Formula  Space group  System  experiment  Theory  Remark  Result
In2Te2S  R3m, no. 160  temperature: 600, bands: hse06, carriers: holes, doping: 19  -  r²SCAN's bands fitted to HSE06's (with spin-orbit coupling)  -  HSE06+SOC band gap of the bands used 1.05 eV
CrSnSbO6  P42nm  -  -  r²SCAN+U  -  largest atom-resolved magnetic moment 2.45 μB; magnetisation μ0M 0.00 T; ferromagnetic stabilization energy relative to the lowest competing magnetic order -1 meV per magnetic atom
B2 magnesium oxide  -  -  MgO (rock-salt, Fm-3m): band gap = 7.8 eV (approximate)  r2SCAN  -  computed E_gap 3.47 eV
CaHg5In2 intermetallic  I4/mmm, no. 139  -  -  Meep, on r²SCAN  -  extinction ratio of the wire grid at 365 nm 22.9 dB; WGP transmittance at 365 nm 76 %
FeRh4Ga3 intermetallic  P4/mmm, no. 123  -  -  r2SCAN  -  net magnetic moment μ 0.00 μB per atom
SrIr2In2 intermetallic  I4/mmm, no. 139  -  -  r²SCAN+rVV10  -  enthalpy of formation -0.40 eV per atom
MnNi4Al3 intermetallic  Im-3m, no. 229  -  -  r²SCAN, at 300 K with vibrations  -  r2SCAN volume at 300 K including vibrational effects 12.02 A^3/atom
Pu2Mo2C3  C2/m  -  -  r2SCAN  -  computed E_gap 0.00 eV
Na12Hg  Im-3  -  -  r2SCAN  -  shear modulus 3 GPa; tensile modulus 8 GPa
magnesium metasilicate  Pbca, no. 61  -  band gap = 8.8 eV (enstatite, 300 K, normal-incidence specular reflectance)  HSE06  -  computed E_gap 6.77 eV
wurtzite aluminum nitride  -  -  AlN (F-43m): highest zone-centre phonon = 646 cm⁻¹ (film, infrared spectroscopic ellipsometry)  r2SCAN  without LO-TO splitting  top zone-centre optical mode 740 cm-1
scandium hafnium nitride (ScHf2N3)  C2/m, no. 12  -  -  r²SCAN+rVV10  -  volume 11.4 A^3/atom